Compound  Space group  Case  observed  Method  Remark  Result
Ir$_2$PdGa$_3$  P4/mmm  -  -  HSE06 hybrid DFT  -  lowest zone-centre optic mode frequency (negative when imaginary) 48.55 cm^-1
NbP  Pnma  in the unit cell of WP  unstrained NbP (non-centrosymmetric body-centred tetragonal (NbAs type), I41md): highest zone-centre phonon = 389.2 cm⁻¹ (single crystal, 300 K, polarized micro-Raman)  PET-OMAD-S (machine-learned potential)  without LO-TO splitting  highest Γ-point phonon frequency 448 cm^-1
MgIn$_2$S$_4$  P-42m  -  -  DFT (PBEsol)  doubtful  hole effective mass (harmonic mean over directions) 0.525 m_0
TiPtSSe$_3$  Pm  -  -  r²SCAN+rVV10  -  theoretical E$_g$ 0.2 eV